Crystal & Symmetry & System & Theory & Remark & Result & experimental value \\
\hline
WMoSe2Te2 & P-6m2, No. 187 & - & B3PW91 & - & calculated band-gap energy 1.15 eV & - \\
PtPdNi2Ge4 & Pm & +0.75% biaxial strain in the (001) plane & BLYP & - & density of states within about 0.2 eV of the Fermi energy 0.305 states/eV per atom & - \\
TaNbC2 & P-6 & - & PBEsol & - & density of states within about 0.4 eV of the Fermi energy 0.519 states/eV per atom & - \\
Pb2SnSeTe2 & Imm2, No. 44 & -0.8% biaxial strain in the (010) plane & CHGNet 0.3.0 (machine-learned potential) & - & V/N 32.6 Å3/atom & - \\
SnO2 & P42/mnm, No. 136 & on the lattice of TiO2 & PBEsol & without LO-TO splitting & ω_max(Γ) 946 cm-1 & unstrained SnO2 (P42/mnm): highest zone-centre phonon 781 cm⁻¹ (Raman) \\
AgAsS2 & R-3m, No. 166 & - & revPBE+D3 & - & softest optical mode frequency at q = 0 (negative if unstable) -45.66 cm-1 & - \\
TiN & - & on the lattice of InN & r2SCAN & without LO-TO splitting & ω_max(Γ) 197 cm-1 & - \\
Ba2TiSnO6 & P4/mmm & -1.2% biaxial strain in the (001) plane & PBEsol & - & calculated lowest direct bandgap 2.122 eV & - \\
Li2AgAl & F-43m, No. 216 & - & PET-MAD-S 1.6 (machine-learned potential) & - & V/N 15.5 Å3/atom & volume 16.00 Å³/atom (diffraction) \\
Ga2AlAs3 & P3m1, No. 156 & - & HSE06@PBE & - & calculated lowest direct bandgap 1.386 eV & - \\
Pb2SnS2Se & P3m1, No. 156 & - & revPBE & - & formation energy -0.47 eV atom⁻¹ & - \\
ZnSiN2 & R3m & -1.5% uniaxial strain along [11-20] & PBEsol & - & softest optical mode frequency at q = 0 (negative if unstable) 159.1 cm-1 & - \\
Ge2TeSe & - & nanosheet, +1% uniaxial strain along a shortest lattice vector & PBE & - & calculated lowest direct bandgap 0.921 eV & - \\
Pt2V2S7Te & P3m1, No. 156 & - & LDA & doubtful: it includes the strain energy of another functional's geometry & formation energy -0.49 eV atom⁻¹ & - \\
anatase HfO2 & I41/amd & - & MACE-MPA-0 (machine-learned potential) & - & V/N 14.2 Å3/atom & HfO2 (P21/c): volume 11.53 Å³/atom (diffraction) \\
Cs2LiTiF6 & Fm-3m, No. 225 & at 3 GPa & LDA & - & DOS(E_F) 1.351 states/eV per atom; spin polarisation in the vicinity of the Fermi level 100 %; maximum local spin moment 0.885 Bohr magnetons & - \\
chalcopyrite AgGaSe2 & I-42d, No. 122 & - & PBEsol & - & V/N 24.5 Å3/atom & volume 24.42 Å³/atom (diffraction) \\
WCrP4 & Cm, No. 8 & - & PBE & - & average distance from the Cr site to its 7 nearest neighbors 2.399 Å & - \\
α-Ti & - & - & PBE & - & V/N 17.4 Å3/atom & volume 17.66 Å³/atom (diffraction) \\
Co3Pd4Ni3 & Cm, No. 8 & - & PET-OMat-S (machine-learned potential) & - & polycrystalline shear modulus in the Voigt-Reuss-Hill approximation 56.58 GPa; Young's modulus E in the Hill approximation 153.1 GPa; Voigt-Reuss-Hill Poisson ratio ν_VRH 0.353; polycrystalline longitudinal elastic wave velocity v_l 4.965 km/s; speed of sound (shear waves, polycrystal) 2.365 km/s; Debye temperature from elastic constants 338.7 K & - \\
TiMoCu & F-43m & on the lattice of TiMoAl & LAK & - & calculated band-gap energy 0.00 eV & - \\
CaF2 & Fm-3m & +1% biaxial strain in the (111) plane, other dimensions held & LDA & - & calculated lowest direct bandgap 7.524 eV & unstrained CaF2 (fluorite, Fm-3m): smallest direct gap 11.7 eV (single crystal, Γ15-Γ1 interband transition, above exciton peak, reflection spectra) \\
PtHg2 & P4/mmm, No. 123 & +3% uniaxial strain along [110] & MS2 & - & V/N 21.9 Å3/atom & unstrained PtHg2 (P4/mmm): volume 21.33 Å³/atom (diffraction) \\
SnBiBr & P3m1, No. 156 & - & r2SCAN+rVV10 & - & softest optical mode frequency at q = 0 (negative if unstable) 48.75 cm-1 & - \\
SbVSe4 & - & nanosheet, +0.8% uniaxial strain in its plane, at right angles to a shortest lattice vector & PBE & - & vacuum work function 5.30 eV & - \\
SiO2 & Pna21, No. 33 & - & PBE+D3(BJ) & - & average electron effective mass 0.55 m0 & SiO2 (amorphous): electron mass 0.5 m_e (film, tunnelling effective mass, thermally grown thin oxide, Fowler-Nordheim tunnelling) \\
2H-Au & - & +0.5% biaxial strain in the (11-20) plane & PBE & - & ε_zz (z normal to the (11-20) plane) -1.108 % & - \\
Zr3SSe4Te & P3m1 & - & PBE+D3(BJ) & - & density of states within about 0.2 eV of the Fermi energy 0.166 states/eV per atom & - \\
tausonite (SrTiO3) & - & +3% uniaxial strain along [001], other dimensions held & GW (G₀W₀@PBE) & - & calculated lowest direct bandgap 3.479 eV & unstrained SrTiO3 (Pm-3m): smallest direct gap 3.74 eV (photoelectrolysis quantum efficiency) \\
TaAl & P-6m2, No. 187 & - & PBE & - & mass density 9.993 g/cc; avg. NN distance r_NN 2.869 Å; length of lattice vector a 2.936 Å; c-axis lattice parameter 4.629 Å; average distance from the Ta site to its 12 nearest neighbors 2.902 Å & - \\
Bi2Sb2S3Te2Se & - & nanosheet & PBE & doubtful & electron affinity 4.29 eV & - \\
TiIrSi4 & Amm2, No. 38 & - & SevenNet-l3i5 (machine-learned potential) & - & formation energy -0.44 eV atom⁻¹ & - \\